DFT results

We ran r2SCAN meta-GGA on WAl4 [No. 8] (remark: without LO-TO splitting) and found that its maximum zone-center phonon frequency (no LO-TO splitting) is 440 cm-1.

When SrTiSi3O9 [P-6c2] is calculated with r2SCAN meta-GGA (remark: without LO-TO splitting), the maximum zone-center phonon frequency (no LO-TO splitting) is 1130 cm-1.

We ran r2SCAN meta-GGA on MoRu7 [No. 187] (remark: without LO-TO splitting) and found that its maximum zone-center phonon frequency (no LO-TO splitting) is 246 cm-1.

We ran r2SCAN+rVV10 on Nb3TeI7 [No. 156] (remark: without LO-TO splitting) and found that its maximum zone-center phonon frequency (no LO-TO splitting) is 273 cm-1.

When MnP-type RhAs is calculated with r2SCAN meta-GGA (remark: without LO-TO splitting), the maximum zone-center phonon frequency (no LO-TO splitting) is 265 cm-1.

When Ba3YFe2O9 [No. 156] is calculated with r2SCAN+U (remark: without LO-TO splitting), the maximum zone-center phonon frequency (no LO-TO splitting) is 771 cm-1.

When ZrPdSi [No. 62] is calculated with r2SCAN meta-GGA (remark: without LO-TO splitting), the maximum zone-center phonon frequency (no LO-TO splitting) is 360 cm-1.

We ran r2SCAN+U on MnO(OH) [No. 62] (remark: without LO-TO splitting) and found that its maximum zone-center phonon frequency (no LO-TO splitting) is 2891 cm-1. In the lab, MnO(OH) (gamma-MnO(OH), P21/c) shows a highest zone-centre phonon of 2650 cm⁻¹ (powder, FTIR).

When Pb6SeS5 [C2/m] is calculated with r2SCAN+rVV10 (remark: without LO-TO splitting), the maximum zone-center phonon frequency (no LO-TO splitting) is 226 cm-1.

We ran r2SCAN meta-GGA on Cu2InO4 [No. 88] (remark: without LO-TO splitting) and found that its maximum zone-center phonon frequency (no LO-TO splitting) is 660 cm-1.

We ran r2SCAN meta-GGA on K3NaSi4 [P21/c] (remark: without LO-TO splitting) and found that its maximum zone-center phonon frequency (no LO-TO splitting) is 497 cm-1.

We ran r2SCAN+U+rVV10 on AgCoF6 [P-1] (remark: without LO-TO splitting) and found that its maximum zone-center phonon frequency (no LO-TO splitting) is 651 cm-1.

We ran r2SCAN+rVV10 on AgCuIn2Te4 [No. 121] (remark: without LO-TO splitting) and found that its maximum zone-center phonon frequency (no LO-TO splitting) is 179 cm-1.

We ran r2SCAN+rVV10 on K2S3 [No. 36] (remark: without LO-TO splitting) and found that its maximum zone-center phonon frequency (no LO-TO splitting) is 462 cm-1.

We ran r2SCAN meta-GGA on BaMgPF [No. 129] (remark: without LO-TO splitting) and found that its maximum zone-center phonon frequency (no LO-TO splitting) is 375 cm-1.

We ran r2SCAN+rVV10 on SrMgSe2 [No. 166] (remark: without LO-TO splitting) and found that its maximum zone-center phonon frequency (no LO-TO splitting) is 257 cm-1.